r2SCAN predicts that Pd5S2 (space group C2/c) has an a-axis lattice constant of 13.50 angstrom, a cell length b of 5.825 angstrom, a lattice parameter c of 5.488 angstrom, a density of 9.278 g/cc, a nearest-neighbor distance averaged over all atoms of 2.348 angstrom and a β (conventional cell) of 98.53 °. HSE06 gives NaScAs2O7 (space group C2) an a-axis lattice constant of 6.977 angstrom, a cell length b of 8.789 angstrom, a lattice parameter c of 4.848 angstrom, a density of 3.768 g/cc, a nearest-neighbor distance averaged over all atoms of 1.770 angstrom and a β (conventional cell) of 102.1 °. Experimentally, it has a = 6.959, b = 8.712, c = 4.817 Å (single crystal, 293 K, single-crystal X-ray diffraction, on the paper's own axes). r2SCAN gives Sn substituting for V in Sr3V2O8 (space group R-3m) (12.5% Sn) an a-axis lattice constant of 5.658 angstrom, a lattice parameter c of 20.15 angstrom, an average nearest-neighbor distance at the 4-coordinate dopant site of 1.930 angstrom and a change in cell volume per atom of 1.917 %. HSE06 predicts that a Br substitutional on I (Br_I) in Sr₂OI₂ (space group Ibam, #72) (1 of 12 replaced) has an a-axis lattice constant of 7.676 angstrom, a cell length b of 12.92 angstrom, a lattice parameter c of 6.467 angstrom, an average nearest-neighbor distance at the 10-coordinate dopant site of 3.637 angstrom and a change in cell volume per atom of -0.872 %. HSE06+D3 predicts that an Y substitutional on Bi (Y_Bi) (next to 3 Cl and 3 Se) in Bi₂SSeCl₂ (space group P3m1, #156) (1 of 8 replaced) has an a-axis lattice constant of 4.067 angstrom, a lattice parameter c of 12.43 angstrom, an average nearest-neighbor distance at the 6-coordinate dopant site of 2.760 angstrom and a change in cell volume per atom of 0.093 %. r2SCAN predicts that AgHg₂InTe₄ (space group I4̄2m, #121) has an a-axis lattice constant of 6.588 angstrom and a lattice parameter c of 12.86 angstrom. r2SCAN predicts that As substituting for Al in Ti2AlN (space group P63/mmc) (1 in 8) has an a-axis lattice constant of 2.977 angstrom, a lattice parameter c of 13.53 angstrom, an average nearest-neighbor distance at the 12-coordinate dopant site of 2.873 angstrom and a change in cell volume per atom of -0.679 %. r2SCAN predicts that In₅N₂As₂Sb (space group Cm, #8) has an a-axis lattice constant of 13.38 angstrom, a cell length b of 4.041 angstrom, a lattice parameter c of 10.00 angstrom, a density of 6.209 g/cc, a nearest-neighbor distance averaged over all atoms of 2.379 angstrom and a β (conventional cell) of 120.2 °. r2SCAN gives Sc₂Pt₄ZnSi₃ (space group P4̄m2, #115) an a-axis lattice constant of 3.948 angstrom and a lattice parameter c of 10.49 angstrom. r2SCAN gives ZrNb2C3 (space group Immm) an a-axis lattice constant of 3.219 angstrom, a cell length b of 4.553 angstrom and a lattice parameter c of 9.654 angstrom. r2SCAN predicts that Ca substituting for Y in YPd7 (space group Fm-3m) (1 in 4) has an a-axis lattice constant of 7.988 angstrom, an average nearest-neighbor distance at the 12-coordinate dopant site of 2.830 angstrom and a change in cell volume per atom of -0.263 %. r2SCAN predicts that Zr10Ta2AsN11 (space group P1) has an a-axis lattice constant of 6.401 angstrom, a cell length b of 6.432 angstrom and a lattice parameter c of 8.515 angstrom. r2SCAN predicts that Si substituting for In in Hf3InN (space group Cmcm) (1 in 6) has an a-axis lattice constant of 3.346 angstrom, a cell length b of 11.59 angstrom, a lattice parameter c of 8.949 angstrom, an average nearest-neighbor distance at the 11-coordinate dopant site of 2.998 angstrom and a change in cell volume per atom of -1.990 %. r2SCAN predicts that P substituting for S in Cu2InAlSSe3 (space group P1) (1 in 4) has an a-axis lattice constant of 5.612 angstrom, a cell length b of 5.617 angstrom, a lattice parameter c of 6.886 angstrom, an average nearest-neighbor distance at the 4-coordinate dopant site of 2.310 angstrom and a change in cell volume per atom of 0.199 %. r2SCAN gives an Ag substitutional on Ir (Ag_Ir) (6-fold site) in Sc₄Ir₇Ge₆ (space group Im3̄m, #229) (7.14% Ag doping) an a-axis lattice constant of 8.189 angstrom, an average nearest-neighbor distance at the 6-coordinate dopant site of 2.650 angstrom and a change in cell volume per atom of 1.580 %. r2SCAN predicts that Sr₂TlSbO₆ (space group R3̄, #148) has an a-axis lattice constant of 5.897 angstrom and a lattice parameter c of 13.98 angstrom. r2SCAN gives KBaHgSb (space group F4̄3m, #216) an a-axis lattice constant of 8.319 angstrom. r2SCAN gives MgPt₆Bi (space group P4/mmm, #123) an a-axis lattice constant of 4.010 angstrom and a lattice parameter c of 8.124 angstrom. HSE06 gives KInCl3 (space group R3) an a-axis lattice constant of 7.589 angstrom and a lattice parameter c of 19.66 angstrom. PBEsol gives Sc₄Pd₂AgIn (space group C2/m, #12) an a-axis lattice constant of 8.234 angstrom, a cell length b of 4.742 angstrom, a lattice parameter c of 8.252 angstrom, a density of 6.737 g/cc, a nearest-neighbor distance averaged over all atoms of 2.858 angstrom and an average distance d_avg from Ag to the 8 nearest atoms of 2.870 angstrom. r2SCAN predicts that InAuNiSn (space group P3m1, #156) has an a-axis lattice constant of 4.148 angstrom and a lattice parameter c of 15.75 angstrom. HSE06 gives an O substitutional on F (O_F) in potassium tetrafluorobromate (KBrF₄) (space group I4/mcm, #140) (1 of 16 replaced) an a-axis lattice constant of 6.244 angstrom, a lattice parameter c of 11.31 angstrom, an average nearest-neighbor distance at the doped site of 1.650 angstrom and a change in cell volume per atom of 0.406 %. r2SCAN+D3(BJ) gives BiGaSnTe (space group R3m, #160) an a-axis lattice constant of 4.296 angstrom and a lattice parameter c of 25.56 angstrom. r2SCAN predicts that Sc₃InN₄ (space group I4/mmm, #139) has an a-axis lattice constant of 4.548 angstrom and a lattice parameter c of 9.120 angstrom.